{"compound": "N1 Zr1", "space_group": "P63/mmc", "system": "+1% axial strain in the [0001] direction", "method": "DFT (LDA)", "electronic density of states near the Fermi level (within about 0.2 eV) [states/eV per atom]": 0.276}
{"compound": "Ga1 Se1 Te1 Tl1", "space_group": "P4mm", "system": "pressure: 2 GPa", "method": "DFT (LDA)", "electronic density of states near the Fermi level (within about 0.2 eV) [states/eV per atom]": 0.449, "Fermi-surface average of vF [10⁵ m/s]": 6.729}
{"compound": "marcasite-type CrSb2", "method": "revPBE", "electronic density of states near the Fermi level (within about 0.2 eV) [states/eV per atom]": 0.541, "spin polarization near the Fermi level [%]": -89.83, "max. atomic spin moment ms [Bohr magnetons]": 2.065, "experiment": "ordered moment 1.94 μB (marcasite/loellingite type, for Cr, 4 K, neutron diffraction)"}
{"compound": "Co2 Ge1 Pd2 Si3", "space_group": "Pm", "method": "DFT-r2SCAN", "electronic density of states near the Fermi level (within about 0.2 eV) [states/eV per atom]": 0.286}
{"compound": "ReMoO6", "space_group": "P4/mmm", "system": "-2% uniaxial strain along [100]", "method": "rev-vdW-DF2", "electronic density of states near the Fermi level (within about 0.2 eV) [states/eV per atom]": 0.153}
{"compound": "O6 Ru1 Sr2 Zr1", "space_group": "P4/mmm", "system": "pressure: 8 GPa", "method": "LAK", "electronic density of states near the Fermi level (within about 0.2 eV) [states/eV per atom]": 0.200, "spin polarization near the Fermi level [%]": -87.23, "max. atomic spin moment ms [Bohr magnetons]": 1.603}
{"compound": "Au1 Pd1", "space_group": "Pm-3m", "method": "DFT-r2SCAN", "electronic density of states near the Fermi level (within about 0.2 eV) [states/eV per atom]": 0.601}
{"compound": "rock salt YSe", "method": "SCAN", "electronic density of states near the Fermi level (within about 0.2 eV) [states/eV per atom]": 0.492, "Fermi-surface average of vF [10⁵ m/s]": 8.582}
{"compound": "SnBiSbSe4", "space_group": "R3m", "system": "+2% uniaxial strain along [0001]", "method": "WC", "electronic density of states near the Fermi level (within about 0.2 eV) [states/eV per atom]": 0.406}
{"compound": "cubic TiC", "method": "DFT-PBE", "electronic density of states near the Fermi level (within about 0.2 eV) [states/eV per atom]": 0.149, "GH [GPa]": 180.2, "modulus of elasticity (Hill average) [GPa]": 437.1, "elastic stiffness coefficient c11 [GPa]": 519.6, "elastic stiffness coefficient c12 [GPa]": 121.1, "elastic stiffness coefficient c44 [GPa]": 168.4, "experiment": "shear modulus 182 GPa (isotropic average of measured elastic constants), Young's modulus 451 GPa (fcc), C11 500 GPa (cubic, single crystal, 298 K), C12 113 GPa, C44 178.8 GPa"}
{"compound": "ordered Ta0.5Nb0.5P", "space_group": "Pmm2", "system": "-0.8% axial strain in the [010] direction", "method": "DFT-PBE", "electronic density of states near the Fermi level (within about 0.2 eV) [states/eV per atom]": 0.197, "energy relative to the unstrained structure [meV per atom]": 0.970, "longitudinal stress in uniaxial tension (+) or compression (−) [GPa]": -2.438}
{"compound": "N3 Nb1 Ta5", "space_group": "Cm", "method": "DFT-PBE", "electronic density of states near the Fermi level (within about 0.2 eV) [states/eV per atom]": 0.366}
{"compound": "C2 Ge2 Si3 Sn1", "space_group": "Pmm2", "system": "(001) plane strained biaxially by +1%", "method": "rev-vdW-DF2", "electronic density of states near the Fermi level (within about 0.2 eV) [states/eV per atom]": 0.219}
{"compound": "RbIn3C5", "space_group": "Amm2", "method": "DFT-PBEsol", "remark": "doubtful", "electronic density of states near the Fermi level (within about 0.2 eV) [states/eV per atom]": 0.290}
{"compound": "Mo5 Nb2", "space_group": "Fmmm", "system": "-1% axial strain in the [100] direction", "method": "DFT-PBEsol", "electronic density of states near the Fermi level (within about 0.2 eV) [states/eV per atom]": 0.531, "energy relative to the unstrained structure [meV per atom]": 1.926, "longitudinal stress in uniaxial tension (+) or compression (−) [GPa]": -3.680}
{"compound": "S1 Se1 Ti1", "space_group": "P3m1", "method": "PBE+D3(BJ)", "remark": "doubtful", "electronic density of states near the Fermi level (within about 0.2 eV) [states/eV per atom]": 0.273}
{"compound": "As2 Pb1 Ru1", "space_group": "R3m", "system": "pressure: 4 GPa", "method": "DFT-r2SCAN", "electronic density of states near the Fermi level (within about 0.2 eV) [states/eV per atom]": 0.685}
{"compound": "Ga2NP", "space_group": "P-6m2", "method": "PBE+D3(BJ)", "remark": "doubtful", "electronic density of states near the Fermi level (within about 0.2 eV) [states/eV per atom]": 0.071}
{"compound": "Co2 Ru1 Si6", "space_group": "P-3m1", "system": "+3% axial strain in the [0001] direction", "method": "TPSS", "electronic density of states near the Fermi level (within about 0.2 eV) [states/eV per atom]": 0.329}
{"compound": "C1 N1 Nb1 Ti1", "space_group": "P4/mmm", "method": "DFT-PBEsol", "electronic density of states near the Fermi level (within about 0.2 eV) [states/eV per atom]": 0.375, "Fermi-surface average of vF [10⁵ m/s]": 7.265, "GH [GPa]": 204.0, "modulus of elasticity (Hill average) [GPa]": 501.1, "elastic stiffness coefficient c11 [GPa]": 567.5, "elastic stiffness coefficient c12 [GPa]": 229.6, "experiment": "C1 N1 Nb1 Ti1 (alloy, Fm-3m): Young's modulus 460 GPa (sound velocity)"}
{"compound": "Pb4P", "space_group": "I4/mmm", "method": "DFT-PBEsol", "electronic density of states near the Fermi level (within about 0.2 eV) [states/eV per atom]": 0.449}
{"compound": "Li3Cr2Zn3", "space_group": "P4mm", "system": "+1.5% biaxial strain in the (001) plane", "method": "DFT-PBEsol", "electronic density of states near the Fermi level (within about 0.2 eV) [states/eV per atom]": 0.515, "spin polarization near the Fermi level [%]": -12.35, "max. atomic spin moment ms [Bohr magnetons]": 3.409}
{"compound": "Co1 Ge1 Ni1 Si1", "space_group": "P21", "method": "TPSS", "electronic density of states near the Fermi level (within about 0.2 eV) [states/eV per atom]": 0.435}
{"compound": "L10 TiGa", "space_group": "P4/mmm", "system": "+1.2% biaxial strain in the (001) plane", "method": "DFT-PBE", "electronic density of states near the Fermi level (within about 0.2 eV) [states/eV per atom]": 0.762, "Fermi-surface average of vF [10⁵ m/s]": 4.042, "energy relative to the unstrained structure [meV per atom]": 2.027, "avg. in-plane stress (+ = tension) [GPa]": 1.978}
{"compound": "Hf1 N1", "space_group": "P63/mmc", "method": "MS2", "electronic density of states near the Fermi level (within about 0.2 eV) [states/eV per atom]": 0.355, "Fermi-surface average of vF [10⁵ m/s]": 5.105, "energy difference ΔE vs. the rock salt (B1) structure [meV per atom]": 367.3}
{"compound": "Ga4 In1 P2 Sb3", "space_group": "R3m", "system": "(0001) plane strained biaxially by +0.75%", "method": "PBE+D3(BJ)", "electronic density of states near the Fermi level (within about 0.2 eV) [states/eV per atom]": 0.032}
{"compound": "Ag1 Rh1 Si2", "space_group": "Pmn21", "system": "pressure: 6 GPa", "method": "DFT-PBE", "electronic density of states near the Fermi level (within about 0.2 eV) [states/eV per atom]": 0.317}
{"compound": "Mo1 Re1 S4", "system": "isolated sheet", "method": "DFT-PBE", "electronic density of states near the Fermi level (within about 0.2 eV) [states/eV per atom]": 0.557}
{"compound": "C2 Ge2 Pb1 Si3", "space_group": "Amm2", "method": "DFT-PBEsol", "electronic density of states near the Fermi level (within about 0.2 eV) [states/eV per atom]": 0.255}
{"compound": "TiMoS3", "space_group": "P21/m", "system": "-1.5% biaxial strain in the (001) plane", "method": "DFT-PBEsol", "electronic density of states near the Fermi level (within about 0.2 eV) [states/eV per atom]": 0.326, "energy relative to the unstrained structure [meV per atom]": 4.944, "avg. in-plane stress (+ = tension) [GPa]": -3.186}
{"compound": "N1 Ta1", "space_group": "P63/mmc", "method": "AM05", "electronic density of states near the Fermi level (within about 0.2 eV) [states/eV per atom]": 0.168, "Fermi-surface average of vF [10⁵ m/s]": 4.477}
{"compound": "Bi1 Ta1 Te4", "space_group": "P-6m2", "method": "DFT-PBE", "electronic density of states near the Fermi level (within about 0.2 eV) [states/eV per atom]": 0.842}